We ran r2SCAN on CaNiZnSi2 in I-4m2 and found that its r2SCAN resistivity of a square wire of width 8 nm at 300 K is 25.7 micro-ohm cm.
When Ba2 C1 N2 O1 in R-3m is calculated with HSE06+D3, the theoretical smallest valence-to-conduction band separation at the same k-point is 3.77 eV, the density is 4.64 g/cm³ and the decomposition energy ΔE_d (compound minus competing phases) is 37 meV/atom.
We ran r2SCAN+rVV10 on Cd3PI3 in Pm and found that its total magnetic moment per atom is 0.0 Bohr magnetons per atom.
We ran r2SCAN+rVV10 on Cs1 I3 Lu1 in P6₃/mmc and found that its atomic volume is 41 Å³/atom.
We ran r2SCAN on O2 Pt1 Rh1 in R-3m and found that its formation energy is -0.7 eV/atom.
We ran r2SCAN on B2 Ba1 C4 in Amm2 and found that its atomic volume is 13 Å³/atom.
We ran r2SCAN+rVV10 on Li1 Na1 Nb2 O6 in R3 and found that its mean refractive index change per unit pressure is 5.63 10⁻³ per GPa, its largest stress-optical coefficient is 29.1 per TPa, its maximum acousto-optic figure of merit M_2 for longitudinal waves is 6.48 10⁻¹⁵ s³/kg and its max. Brillouin FOM (n⁷p²/ρv) is 599.3 10⁻⁹ m² s/kg.
We ran phonons alone in r2SCAN, at 300 K on Ge2 Ru2 Th1 in I4/mmm and found that its electron λ_mfp (300 K, r2SCAN) is 7.2 nm.
We ran r2SCAN+rVV10 on N1 Ti1 and found that its atomic volume is 9 Å³/atom. In the lab, it shows a volume of 9.51 Å³/atom (diffraction).
When Cs2 Rb1 Te3 in Cmcm is calculated with a learned potential, on a structure that the potential relaxed and DFT didn't, the volume of the MLFF-optimized structure without DFT optimization is 48.21 Å³/atom, the MLIP formation energy (MLIP-relaxed structure, no DFT relaxation) is -1.006 eV/atom and the ΔE_MLIP vs. competing phases (MLIP-relaxed, not DFT-relaxed) is 35 meV/atom.
When Bi2 O6 U1 in P-3m1 is calculated with r2SCAN+D4, the total magnetic moment per atom is 0.0 Bohr magnetons per atom.
We ran r2SCAN on Al3 Co1 Li4 O8 in R-3m and found that its ε_∞ is 3.48, its wavenumber of the lowest optical phonon at the Γ point is 250 cm^-1, its highest phonon frequency at Γ with the non-analytical term correction is 807 cm^-1 and its mean infrared-active phonon frequency is 351 cm^-1.
When Cs1 Na1 O3 Ti1 in Cmcm is calculated with r2SCAN, the formation energy is -2.6 eV/atom.
When Na1 Tl2 Y1 in P4/mmm is calculated with r2SCAN, the formation energy is -0.4 eV/atom.
When γ′-V2O5 in Pnma is calculated with r2SCAN (remark: without LO-TO splitting), the top zone-centre optical mode is 1076 cm^-1. Measurements on V2O5 (Pmmn) find a highest zone-centre phonon of 992 cm⁻¹ (Raman spectroscopy).
We ran r2SCAN on Au3 La1 in Fm-3m and found that its formation energy is -0.7 eV/atom.